Within rMS-RPBEl, a neutral sulfur monovacancy (next to 3 Ta) in HfS2TaTe2 in P3m1 (relative to the pure elements, supercell of 24 atoms) (remark: doubtful: it includes the strain energy of another functional's geometry) is found to have a formation energy of 2.23 eV. Within PET-MAD-S 1.6 (machine-learned potential), iodine replacing tellurium (next to 3 As) in As2Sn2Te5 in P-3m1 (1 out of 20) (remark: doubtful: it includes the strain energy of another functional's geometry) is found to have a substitution energy of -0.10 eV. Ti substituting for Zr (8-fold site) in Zr5Ir3 in P63/mcm (1 in 20) was studied in MS-PBEl (remark: doubtful: it includes the strain energy of another functional's geometry), where its substitution energy equals -0.24 eV. Within DFT-r2SCAN, AlAs3In4P2 in P1 is found to have a lattice constant a of 4.196 Å, a lattice constant b of 5.935 Å and a lattice constant c of 11.10 Å. CSnY2 in R-3m was studied in PET-OMat-S (machine-learned potential) (remark: without LO-TO splitting), where its highest zone-center phonon frequency equals 431 cm-1. Within DFT-PBEsol, cadmium replacing silicon (10-fold site) in Si3Ta5 in Fmmm (1 out of 12) is found to have a substitution energy of 2.45 eV. Silicon replacing carbon (site 2 of 2) in C3N4Ti8 in C2/m (1 out of 6) was studied in DFT-r2SCAN, where its density of states within about 0.4 eV of the Fermi level equals 0.359 states/eV per atom. Within DFT-r2SCAN, Au6HfMg5 in C2/m is found to have a formation energy of -0.59 eV/atom. Within r²SCAN+SOC, Ba2Bi in I4/mmm is found to have a density of states within about 0.4 eV of the Fermi level of 0.521 states/eV per atom. Within r²SCAN+D3(BJ)-ATM, Ag2Ga4VZr in P4mm is found to have a net magnetic moment of 0.26 μB/atom. A neutral Sn vacancy (3-fold site) in Sn2OF2 in C2/m (30-atom cell) was studied in EV93, where its theoretical widest gap near the Fermi level equals 1.324 eV and its theoretical gap between filled and empty levels equals 1.324 eV. Within DFT-PBEsol, AuMg8Rh2 in C2/m is found to have a bulk modulus of 64 GPa. Within DFT-PBEsol, hafnium replacing strontium in alpha-O6SrTa2 (1 out of 4) (remark: doubtful: the cell isn't fully relaxed) is found to have a net spin moment of the cell of 0.000 μB and a largest spin moment on one atom of 0.000 μB. Antimony replacing sulfur (next to 1 Nb and 2 Ta) in Nb2S8TaW in Pmm2 (1 out of 16) was studied in r²SCAN+rVV10, where its lattice constant a equals 3.278 Å, its lattice constant b equals 12.66 Å, its lattice constant c equals 5.676 Å, its mean distance from the doped site to its 3 nearest neighbours equals 2.942 Å and its change in volume per atom equals 1.523 %. Sc3Zn4Si2 in P-62m was studied in DFT-HSE06 (remark: doubtful: it includes the strain energy of another functional's geometry), where its formation energy equals -0.60 eV/atom. Within r²SCAN+rVV10, a (10-11)-oriented F6Mn2Sr surface in P-31m (3.5 Å thick film) is found to have a net magnetic moment of 1.11 μB/atom. Within PBEsol+U, Er2Mg in I4/mmm is found to have a net magnetic moment of 1.37 μB/atom. Within DFT-r2SCAN, a (001)-oriented Rh6Ti5V surface in Immm (18.1 Å thick film) is found to have a density of states within about 0.2 eV of the Fermi level of 0.729 states/eV per atom. HfMn4Sc in F-43m was studied in PBEsol+DMFT, where its largest lasting moment of a d shell in the paramagnet equals 0.714 μB and its largest instantaneous moment of a d shell equals 2.149 μB. Within DFT-HSE06, lithium replacing copper in CuFe2Sc5 in Fmmm (1 out of 4) is found to have a substitution energy of 0.47 eV. AsAuHLa in P3m1 was studied in DFT-PBEsol, where its bulk modulus equals 89 GPa. Experiment gives undoped Mn2O7V2 (beta, monoclinic thortveitite-like, C2/m) a band gap of 1.75 eV (powder, UV-vis diffuse reflectance). Within DFT-HSE06, a neutral vanadium monovacancy in Mn2O7V2 in P-1 (cell size N_atoms = 66) is found to have a theoretical widest gap near the Fermi level of 1.190 eV, a theoretical gap between filled and empty levels of 1.190 eV, a net spin moment of the cell of 55 μB and a largest spin moment on one atom of 4.298 μB. A neutral germanium monovacancy (site 3 of 13) in Ge13Sn in Cm (cell size N_atoms = 42) was studied in GFN1-xTB (tight binding), where its theoretical gap between filled and empty levels equals 0.000 eV. Within r²SCAN+D4, Cs2CuF6K double perovskite is found to have a largest spin moment on one atom of 1.228 μB.